First-principles data

NaRhBi (I4/mmm) was studied in r2SCAN+rVV10, where its formation enthalpy equals -0.22 eV per atom.
Ba10Au3I17 (P21/m) was studied in r2SCAN+rVV10, where its density ρ equals 5.69 g/cm3 and its cohesive energy of the solid equals 3.81 eV per atom.
A15 Mo3Ga (Pm-3n) was studied in r2SCAN, where its G equals 127 GPa and its Young's modulus of elasticity equals 325 GPa.
β-MoO3 (P21/c) was studied in HSE06, where its computed smallest direct band-gap energy Eg,dir equals 2.97 eV, its density ρ equals 4.34 g/cm3 and its energy relative to the most stable decomposition products equals 6 meV atom⁻¹. When MoO3 (orthorhombic alpha-MoO3, Pnma) is measured, the smallest direct gap is 3.2 eV (nanostructure, diffuse reflectance spectroscopy). When MoO3 (orthorhombic, Pnma) is measured, the density is 4.692 g/cm³.